| Compound | Symmetry | Method | Result | lab value |
|---|---|---|---|---|
| NaSbS2 | Cc | r²SCAN | hole effective mass in the lightest direction 0.49 mₑ; highest hole effective mass in any crystal direction 1.49 mₑ; DOS effective mass m$_d$* for holes 1.58 mₑ; splitting between the top two valence bands at the VBM 0.48 eV; smallest energy separation to the next band among states near the valence band maximum 0.35 eV; depth of the highest opposite-spin valence state below the valence band maximum 0.00 eV | - |
| BiCuS2 | R-3m | a calculation of effective masses (r2SCAN on HSE06's structure, without spin-orbit coupling) | hole effective mass in the lightest direction 0.334 mₑ; highest hole effective mass in any crystal direction 0.35 mₑ; splitting between the top two valence bands at the VBM 0.56 eV | - |
| Pb$_3$Se$_2$Br$_2$ | R$\bar{3}$m | a calculation of effective masses (r2SCAN on HSE06+D3's structure, without spin-orbit coupling) | hole effective mass in the lightest direction 0.32 mₑ; highest hole effective mass in any crystal direction 1.03 mₑ; splitting between the top two valence bands at the VBM 1.02 eV; minimum interband spacing to the next-higher band over near-edge electron states 1.05 eV; smallest energy separation to the next band among states near the valence band maximum 0.72 eV | - |
| orthorhombic perovskite BiInO$_3$ | Pna2$_1$ | a calculation of effective masses (r2SCAN on HSE06's structure, without spin-orbit coupling) | hole effective mass in the lightest direction 2.55 mₑ; highest hole effective mass in any crystal direction 4.24 mₑ; splitting between the top two valence bands at the VBM 0.00 eV; minimum interband spacing to the next-higher band over near-edge electron states 0.00 eV; smallest energy separation to the next band among states near the valence band maximum 0.00 eV; magnitude of the exchange splitting of the conduction band edge 0.00 eV | - |
| paratellurite (TeO$_2$) | - | a calculation of effective masses (r2SCAN on HSE06's structure, without spin-orbit coupling) | hole effective mass in the lightest direction 2.098 mₑ; highest hole effective mass in any crystal direction 3.405 mₑ; splitting between the top two valence bands at the VBM 0.69 eV | - |
| Sr$_2$ZnAs$_2$ | Pmmn | a calculation of effective masses (r2SCAN on HSE06's structure, without spin-orbit coupling) | hole effective mass in the lightest direction 0.11 mₑ; highest hole effective mass in any crystal direction 1.41 mₑ; splitting between the top two valence bands at the VBM 0.43 eV; minimum interband spacing to the next-higher band over near-edge electron states 0.50 eV; smallest energy separation to the next band among states near the valence band maximum 0.36 eV; r2SCAN mean effective mass m* of the heavier carrier type 0.29 mₑ | - |
| NaSrSb | Pnma | a calculation of effective masses (r2SCAN on HSE06's structure, without spin-orbit coupling) | hole effective mass in the lightest direction 0.40 mₑ; highest hole effective mass in any crystal direction 1.59 mₑ; splitting between the top two valence bands at the VBM 0.02 eV; minimum interband spacing to the next-higher band over near-edge electron states 0.00 eV; smallest energy separation to the next band among states near the valence band maximum 0.00 eV; r2SCAN mean effective mass m* of the heavier carrier type 0.67 mₑ | - |
| CdZnGe$_2$O$_6$ | R3 | a calculation of effective masses (r2SCAN on HSE06's structure, without spin-orbit coupling) | hole effective mass in the lightest direction 2.49 mₑ; highest hole effective mass in any crystal direction 6.12 mₑ; splitting between the top two valence bands at the VBM 0.20 eV; minimum interband spacing to the next-higher band over near-edge electron states 3.85 eV; smallest energy separation to the next band among states near the valence band maximum 0.03 eV | - |
| Mg6SbAsN2 | P4/mmm | a calculation of effective masses (r2SCAN on HSE06's structure, without spin-orbit coupling) | hole effective mass in the lightest direction 0.13 mₑ; highest hole effective mass in any crystal direction 0.95 mₑ; splitting between the top two valence bands at the VBM 0.13 eV; minimum interband spacing to the next-higher band over near-edge electron states 0.00 eV; smallest energy separation to the next band among states near the valence band maximum 0.07 eV; magnitude of the exchange splitting of the conduction band edge 0.00 eV | - |
| TaSbO4 | C2/c | a calculation of effective masses (r2SCAN on HSE06's structure, without spin-orbit coupling) | hole effective mass in the lightest direction 0.31 mₑ; highest hole effective mass in any crystal direction 2.45 mₑ; splitting between the top two valence bands at the VBM 0.56 eV; minimum interband spacing to the next-higher band over near-edge electron states 0.25 eV; smallest energy separation to the next band among states near the valence band maximum 0.46 eV | - |
| SnAs$_2$O$_6$ | P$\bar{3}$1m | a calculation of effective masses (r2SCAN on HSE06's structure, without spin-orbit coupling) | hole effective mass in the lightest direction 0.37 mₑ; highest hole effective mass in any crystal direction 0.85 mₑ; splitting between the top two valence bands at the VBM 2.42 eV; minimum interband spacing to the next-higher band over near-edge electron states 2.01 eV; smallest energy separation to the next band among states near the valence band maximum 2.22 eV | - |
| CuGeBO4 | I-4 | r²SCAN | hole effective mass in the lightest direction 10.54 mₑ; highest hole effective mass in any crystal direction 11.01 mₑ; minimum same-k energy spacing from the lowest conduction band to the next near the conduction band minimum 3.92 eV | - |
| LiBa$_2$AgH$_6$ | P4/mmm | a calculation of effective masses (r2SCAN on HSE06's structure, without spin-orbit coupling) | hole effective mass in the lightest direction 0.18 mₑ; highest hole effective mass in any crystal direction 0.50 mₑ; splitting between the top two valence bands at the VBM 1.75 eV; minimum interband spacing to the next-higher band over near-edge electron states 0.02 eV; smallest energy separation to the next band among states near the valence band maximum 1.65 eV; r2SCAN mean effective mass m* of the heavier carrier type 0.54 mₑ | - |
| LaMg$_3$N$_3$ | P6$_3$/m | a calculation of effective masses (r2SCAN on HSE06's structure, without spin-orbit coupling) | hole effective mass in the lightest direction 0.40 mₑ; highest hole effective mass in any crystal direction 4.13 mₑ; splitting between the top two valence bands at the VBM 0.44 eV; minimum interband spacing to the next-higher band over near-edge electron states 1.30 eV; smallest energy separation to the next band among states near the valence band maximum 0.18 eV; r2SCAN mean effective mass m* of the heavier carrier type 1.01 mₑ | - |
| Li5AsSe4Br2 | Amm2 | a calculation of effective masses (r2SCAN on HSE06's structure, without spin-orbit coupling) | hole effective mass in the lightest direction 0.83 mₑ; highest hole effective mass in any crystal direction 4.30 mₑ; splitting between the top two valence bands at the VBM 0.56 eV; minimum interband spacing to the next-higher band over near-edge electron states 1.92 eV; smallest energy separation to the next band among states near the valence band maximum 0.31 eV; r2SCAN mean effective mass m* of the heavier carrier type 1.74 mₑ | - |
| K$_2$AgAuH$_6$ | I4/mmm | a calculation of effective masses (r2SCAN on HSE06's structure, without spin-orbit coupling) | hole effective mass in the lightest direction 0.28 mₑ; highest hole effective mass in any crystal direction 0.80 mₑ; splitting between the top two valence bands at the VBM 1.98 eV; minimum interband spacing to the next-higher band over near-edge electron states 0.99 eV; smallest energy separation to the next band among states near the valence band maximum 1.74 eV; r2SCAN mean effective mass m* of the heavier carrier type 0.64 mₑ | - |
| NaYGeS4 | P21 | r²SCAN | hole effective mass in the lightest direction 0.55 mₑ; highest hole effective mass in any crystal direction 8.21 mₑ; DOS effective mass m$_d$* for holes 2.38 mₑ; splitting between the top two valence bands at the VBM 0.15 eV; smallest energy separation to the next band among states near the valence band maximum 0.03 eV; depth of the highest opposite-spin valence state below the valence band maximum 0.00 eV | - |
| CaB$_3$C$_4$N | Pmm2 | a calculation of effective masses (r2SCAN on HSE06's structure, without spin-orbit coupling) | hole effective mass in the lightest direction 0.25 mₑ; highest hole effective mass in any crystal direction 4.35 mₑ; splitting between the top two valence bands at the VBM 1.05 eV; minimum interband spacing to the next-higher band over near-edge electron states 1.16 eV; smallest energy separation to the next band among states near the valence band maximum 0.77 eV; r2SCAN mean effective mass m* of the heavier carrier type 0.44 mₑ | - |
| NaTaO2 | P63/mmc | a calculation of effective masses (r2SCAN on HSE06's structure, without spin-orbit coupling) | hole effective mass in the lightest direction 0.62 mₑ; highest hole effective mass in any crystal direction 0.95 mₑ; splitting between the top two valence bands at the VBM 0.68 eV; minimum interband spacing to the next-higher band over near-edge electron states 0.25 eV; smallest energy separation to the next band among states near the valence band maximum 0.43 eV | - |
| RbScO$_2$ | R$\bar{3}$m | a calculation of effective masses (r2SCAN on HSE06's structure, without spin-orbit coupling) | hole effective mass in the lightest direction 1.81 mₑ; highest hole effective mass in any crystal direction 2.53 mₑ; splitting between the top two valence bands at the VBM 0.00 eV; minimum interband spacing to the next-higher band over near-edge electron states 2.06 eV; smallest energy separation to the next band among states near the valence band maximum 0.00 eV | - |
| NaAgCl$_2$ | P4/mmm | a calculation of effective masses (r2SCAN on HSE06+D3's structure, without spin-orbit coupling) | hole effective mass in the lightest direction 0.46 mₑ; highest hole effective mass in any crystal direction 1.26 mₑ; splitting between the top two valence bands at the VBM 0.08 eV; minimum interband spacing to the next-higher band over near-edge electron states 3.45 eV; smallest energy separation to the next band among states near the valence band maximum 0.01 eV | - |
| InTeI | Cmc2$_1$ | a calculation of effective masses (r2SCAN on HSE06+D3's structure, without spin-orbit coupling) | hole effective mass in the lightest direction 0.36 mₑ; highest hole effective mass in any crystal direction 0.98 mₑ; splitting between the top two valence bands at the VBM 0.14 eV; minimum interband spacing to the next-higher band over near-edge electron states 0.57 eV; smallest energy separation to the next band among states near the valence band maximum 0.05 eV | - |
| InGa$_2$N$_3$ | Cmc2$_1$ | a calculation of effective masses (r2SCAN on HSE06's structure, without spin-orbit coupling) | hole effective mass in the lightest direction 1.42 mₑ; highest hole effective mass in any crystal direction 1.77 mₑ; splitting between the top two valence bands at the VBM 0.00 eV; minimum interband spacing to the next-higher band over near-edge electron states 2.60 eV; smallest energy separation to the next band among states near the valence band maximum 0.00 eV; r2SCAN mean effective mass m* of the heavier carrier type 1.52 mₑ | - |
| RbMgBO$_3$ | P2$_1$3 | a calculation of effective masses (r2SCAN on HSE06's structure, without spin-orbit coupling) | hole effective mass in the lightest direction 6.19 mₑ; highest hole effective mass in any crystal direction 6.19 mₑ; splitting between the top two valence bands at the VBM 0.17 eV; minimum interband spacing to the next-higher band over near-edge electron states 1.66 eV; smallest energy separation to the next band among states near the valence band maximum 0.00 eV; magnitude of the exchange splitting of the conduction band edge 0.00 eV | - |
| Sr$_2$Pb$_2$Al$_2$O$_7$ | P$\bar{3}$m1 | a calculation of effective masses (r2SCAN on HSE06's structure, without spin-orbit coupling) | hole effective mass in the lightest direction 1.11 mₑ; highest hole effective mass in any crystal direction 4.33 mₑ; splitting between the top two valence bands at the VBM 0.16 eV; minimum interband spacing to the next-higher band over near-edge electron states 1.78 eV; smallest energy separation to the next band among states near the valence band maximum 0.09 eV | - |
| CdGeSiO$_5$ | C2/c | a calculation of effective masses (r2SCAN on HSE06's structure, without spin-orbit coupling) | hole effective mass in the lightest direction 1.84 mₑ; highest hole effective mass in any crystal direction 36.25 mₑ; splitting between the top two valence bands at the VBM 0.37 eV; minimum interband spacing to the next-higher band over near-edge electron states 2.49 eV; smallest energy separation to the next band among states near the valence band maximum 0.08 eV | - |
| Th$_2$PON | I$\bar{4}$m2 | a calculation of effective masses (r2SCAN on HSE06's structure, without spin-orbit coupling) | hole effective mass in the lightest direction 0.34 mₑ; highest hole effective mass in any crystal direction 1.80 mₑ; splitting between the top two valence bands at the VBM 0.00 eV; minimum interband spacing to the next-higher band over near-edge electron states 0.12 eV; smallest energy separation to the next band among states near the valence band maximum 0.00 eV | - |
| CuScTe$_2$ | P3m1 | a calculation of effective masses (r2SCAN on HSE06's structure, without spin-orbit coupling) | hole effective mass in the lightest direction 0.28 mₑ; highest hole effective mass in any crystal direction 0.52 mₑ; DOS effective mass m$_d$* for holes 0.99 mₑ; splitting between the top two valence bands at the VBM 0.00 eV; smallest energy separation to the next band among states near the valence band maximum 0.00 eV | - |
| Cd$_6$PdO$_8$ | Fm$\bar{3}$m | a calculation of effective masses (r2SCAN on HSE06's structure, without spin-orbit coupling) | hole effective mass in the lightest direction 1.15 mₑ; highest hole effective mass in any crystal direction 1.15 mₑ; splitting between the top two valence bands at the VBM 0.00 eV; minimum interband spacing to the next-higher band over near-edge electron states 1.97 eV; smallest energy separation to the next band among states near the valence band maximum 0.00 eV; r2SCAN mean effective mass m* of the heavier carrier type 1.15 mₑ | - |
| MoS$_2$ | P6$_3$/mmc | a calculation of effective masses (r2SCAN on HSE06+D3's structure, without spin-orbit coupling) | hole effective mass in the lightest direction 0.58 mₑ; highest hole effective mass in any crystal direction 0.93 mₑ; splitting between the top two valence bands at the VBM 1.22 eV; minimum interband spacing to the next-higher band over near-edge electron states 0.70 eV; smallest energy separation to the next band among states near the valence band maximum 0.60 eV | hole mass 0.8 m_e (2H, in the basal plane, 20 K, ARPES) |
| Zn$_2$BeO$_3$ | Cmc2$_1$ | a calculation of effective masses (r2SCAN on HSE06's structure, without spin-orbit coupling) | hole effective mass in the lightest direction 1.25 mₑ; highest hole effective mass in any crystal direction 3.48 mₑ; splitting between the top two valence bands at the VBM 0.03 eV; minimum interband spacing to the next-higher band over near-edge electron states 4.01 eV; smallest energy separation to the next band among states near the valence band maximum 0.00 eV | - |
| chalcopyrite CdSiAs$_2$ | - | a calculation of effective masses (r2SCAN on HSE06's structure, without spin-orbit coupling) | hole effective mass in the lightest direction 0.18 mₑ; highest hole effective mass in any crystal direction 0.46 mₑ; splitting between the top two valence bands at the VBM 0.27 eV; minimum interband spacing to the next-higher band over near-edge electron states 0.31 eV; smallest energy separation to the next band among states near the valence band maximum 0.20 eV; magnitude of the exchange splitting of the conduction band edge 0.00 eV | - |